Calculated properties

1. Ga2NP [P3m1, trigonal]: r²SCAN (remark: doubtful: it includes the strain energy of another functional's geometry) heat of formation 0.01 eV per atom
2. TiMo2S3Se3 [P3m1]: optB88-vdW heat of formation -1.01 eV per atom
3. C3Pb2Si3Sn2 [R3m, rhombohedral]: LDA mean density of states in a window of roughly ±0.2 eV centred on E_F 0.297 states/eV per atom
4. In5GaP6 [P3m1]: PBE hole effective mass m_h* harmonically averaged over directions 0.123 m_0
5. alpha-alane, uniaxially strained by +1% along [0001]: PBE c 11.95 angstrom, crystallographic density D_x 1.450 g cm⁻³, nearest-neighbor distance averaged over all atoms 1.725 angstrom, minimum distance from Al to its nearest neighbors 1.725 angstrom, distance from Al to its farthest first-shell neighbor 1.725 angstrom, average strain perpendicular to the loading direction -0.262 %; vs experiment: unstrained AlH3 (R-3c): density = 1.48 g/cm³; unstrained AlH3 (α, R-3c): a = 4.449, c = 11.804 Å
6. SnZrS2Te2, sheet, +0.75% biaxial strain in its plane: PBEsol mean density of states in a window of roughly ±0.2 eV centred on E_F 0.291 states/eV per atom
7. Sb2S3 (antimony sulfide), isolated sheet, using the Sb2Se3 cell parameters: PBE+D3(BJ) hole effective mass m_h* harmonically averaged over directions 0.726 m_0
8. Ca2TiPbO6 [P4/mmm]: TPSS (remark: doubtful) hole effective mass m_h* harmonically averaged over directions 0.573 m_0
9. wurtzite indium arsenide: PBE G_Hill 24.48 GPa, polycrystalline Young's modulus (Hill) 62.78 GPa, C11 83.26 GPa, C12 35.00 GPa, C13 24.68 GPa, C33 97.07 GPa; vs experiment: InAs (F-43m): shear modulus = 28 GPa, Young's modulus = 76 GPa (polycrystal)
10. Al4AsP3 [P-43m], +1.5% biaxial strain in the (111) plane: PBE E_strain 5.082 meV/atom, mean in-plane stress (negative in compression) 2.516 GPa
11. Al3GaO8Zn2 [Cm, monoclinic], under uniaxial strain of +3% in the [010] direction, other dimensions fixed: PBEsol nearest-neighbor distance averaged over all atoms 1.918 angstrom, minimum distance from Zn to its nearest neighbors 1.963 angstrom, distance from Zn to its farthest first-shell neighbor 1.971 angstrom
12. AsBrW, isolated sheet: rev-vdW-DF2 wavenumber of the lowest-lying optical phonon at the Brillouin zone centre (negative if imaginary) 134.0 cm-1
13. Mg3P2 (magnesium phosphide) [Pn-3m, cubic]: PBE+D3 computed smallest valence-to-conduction band gap at the same k-point 1.208 eV; vs experiment: Mg3P2 (Ia-3): band gap = 1.6 eV (approximate value)
14. KSbN2O8 [R-3]: PET-OMat-S (machine-learned potential) B_0 42 GPa
15. bcc lead: PBEsol volume per atom 29.7 A^3/atom; vs experiment: Pb (Fm-3m): volume = 30.32 Å³/atom (diffraction)
16. CrF12K6Rh [R-3m, rhombohedral]: PBE largest local magnetic moment (spin contribution) 2.807 μB
17. rock-salt calcium sulfide [Fm-3m, cubic], pressure: 1.5 GPa: r²SCAN melting point 2966 K; vs experiment: CaS (Fm-3m) at ambient pressure: melting point = 2400 °C
18. AlCdTe4Tl [I-4, tetragonal]: SevenNet-l3i5 (machine-learned potential) wavenumber of the lowest-lying optical phonon at the Brillouin zone centre (negative if imaginary) 42.59 cm-1
19. CdCs2O6Se2 [R-3m, rhombohedral], (10-10) plane strained biaxially by +1.5%: MS2 (remark: doubtful) hole effective mass m_h* harmonically averaged over directions 2.223 m_0
20. SiGe [Cm]: LDA volume per atom 20.6 A^3/atom
21. Al2As3Ga [P3m1, trigonal], uniaxially strained by +1.6% along [1-100]: PET-OMAD-S+D3(BJ) (machine-learned potential) E_strain 1.700 meV/atom, σ_uniaxial (tensile > 0) 1.562 GPa
22. AlB2P3 [P3m1, trigonal]: PBE a 3.415 angstrom, c 8.644 angstrom, crystallographic density D_x 2.692 g cm⁻³, nearest-neighbor distance averaged over all atoms 2.034 angstrom, minimum distance from Al to its nearest neighbors 2.242 angstrom, distance from Al to its farthest first-shell neighbor 2.387 angstrom
23. tausonite (STO), biaxially strained by +1.6% in the (001) plane, cell otherwise fixed: PBE E_strain 7.146 meV/atom, mean in-plane stress (negative in compression) 5.962 GPa
24. FeSe (iron(II) selenide), isolated sheet, in-plane strain: +0.5%, biaxial: PBEsol (remark: doubtful) wavenumber of the lowest-lying optical phonon at the Brillouin zone centre (negative if imaginary) 147.8 cm-1
25. Ca2O6TiZr [P4mm, tetragonal]: PBEsol (remark: doubtful) electron band mass 0.71 m_0
26. InN6Sc5 [P2/m, monoclinic], uniaxially strained by +2% along [010]: PBEsol0 computed E_g 2.15 eV
27. BaSe3 [P-421m], +1.5% biaxial strain in the (001) plane: PET-OMAD-S (machine-learned potential) wavenumber of the lowest-lying optical phonon at the Brillouin zone centre (negative if imaginary) 53.01 cm-1
28. NdZn2Si2 [I4/mmm], at 8 GPa: r²SCAN volume per atom 16.6 A^3/atom
29. RuC2 [Immm], on the lattice of RuB2: PBE nearest-neighbor distance averaged over all atoms 1.649 angstrom, mean bond length between the C site and its 3 nearest neighbours 1.896 angstrom
30. CoCuNi [P3m1, trigonal]: optB88-vdW mean density of states in a window of roughly ±0.2 eV centred on E_F 1.045 states/eV per atom, mean carrier speed at the Fermi energy 3.042 10⁵ m/s, spin polarisation of the electronic states near the Fermi level -67.00 %, largest local magnetic moment (spin contribution) 1.531 μB
31. Co3Ni2Si10 [Immm, orthorhombic]: PBE a 3.794 angstrom, unit-cell parameter b 5.380 angstrom, c 19.03 angstrom, crystallographic density D_x 4.915 g cm⁻³, nearest-neighbor distance averaged over all atoms 2.303 angstrom, minimum distance from Ni to its nearest neighbors 2.327 angstrom
32. CaNiOS [Pmmm, orthorhombic]: MACE-MPA-0 (machine-learned potential) (remark: doubtful: it relaxed to a cell whose proportions differ from the given one's by over 8%; without LO-TO splitting) maximum zone-center phonon frequency (no LO-TO splitting) 375 cm-1